With DFT-PBEsol, we obtain for ordered Rb₀.₅K₀.₅Au₂P (space group I4̄) a unit-cell parameter a of 5.791 Å, a length of lattice vector c of 14.57 Å, a ρ_calc of 6.624 g/cm3 and an average nearest-neighbor distance of 2.663 Å.
Calculations on rhodium metal (Rh) (space group P6₃/mmc) (under biaxial strain of -2% in the (0001) plane) with r2SCAN+SOC yield an atomic volume of 13 Å^3/atom. In the lab, unstrained Rh (Fm-3m) shows a volume of 13.75 Å³/atom (diffraction).
Calculations on ZrY₂As₃ (space group I4/mmm) with DFT-r2SCAN yield a D(E) averaged from about 0.2 eV below to about 0.2 eV above EF of 0.280 states/eV per atom.
Calculations on Ag₅Hf (space group P4/mmm) (under biaxial strain of -1% in the (001) plane) with mBEEF yield an atomic volume of 18 Å^3/atom.